DFT results

## Zn5Se4Te (I-4m2, #119), -1% biaxial strain parallel to (100)
Stillinger-Weber (force field) results
remark: without LO-TO splitting
maximum zone-center phonon frequency (no LO-TO splitting): 336 cm⁻¹

## Ta4Nb4MnFe (Cmmm), +2.4% uniaxial strain along [010], other dimensions held
PBEsol results
remark: without LO-TO splitting
maximum zone-center phonon frequency (no LO-TO splitting): 251 cm⁻¹

## Ga4P3As (Amm2, #38)
r2SCAN results
remark: without LO-TO splitting
maximum zone-center phonon frequency (no LO-TO splitting): 363 cm⁻¹

## AgPt2Zr (P4/mmm, #123)
PET-OMat-S (machine-learned potential) results
remark: without LO-TO splitting
maximum zone-center phonon frequency (no LO-TO splitting): 210 cm⁻¹

## GaIn3S3Se3 (R3, #146), -1% biaxial strain parallel to (0001)
PBEsol results
remark: without LO-TO splitting
maximum zone-center phonon frequency (no LO-TO splitting): 289 cm⁻¹

## BAl2PAs2 (I-4m2, #119)
PBEsol results
remark: without LO-TO splitting
maximum zone-center phonon frequency (no LO-TO splitting): 591 cm⁻¹

## Sn2SiC (P3m1)
PBEsol results
remark: without LO-TO splitting
maximum zone-center phonon frequency (no LO-TO splitting): 783 cm⁻¹

## WTaSi2C4 (P3m1, #156)
PBEsol results
remark: without LO-TO splitting
maximum zone-center phonon frequency (no LO-TO splitting): 813 cm⁻¹

## Pb2STe (I-42d, #122)
PET-OMAD-S (machine-learned potential) results
remark: without LO-TO splitting
maximum zone-center phonon frequency (no LO-TO splitting): 188 cm⁻¹

## rhombohedral TiBaO3
r2SCAN results
remark: without LO-TO splitting
maximum zone-center phonon frequency (no LO-TO splitting): 542 cm⁻¹
observed: highest zone-centre phonon 522 cm⁻¹ (single crystal, Raman scattering)

## Ti2VSiC4 (P3m1, #156), uniaxially strained by -0.5% along [11-20]
PBEsol results
remark: without LO-TO splitting
maximum zone-center phonon frequency (no LO-TO splitting): 777 cm⁻¹

## Ga2AgZr (P4/mmm, #123), (001) in-plane biaxial strain of +3%, no out-of-plane cell relaxation
PBEsol results
remark: without LO-TO splitting
maximum zone-center phonon frequency (no LO-TO splitting): 201 cm⁻¹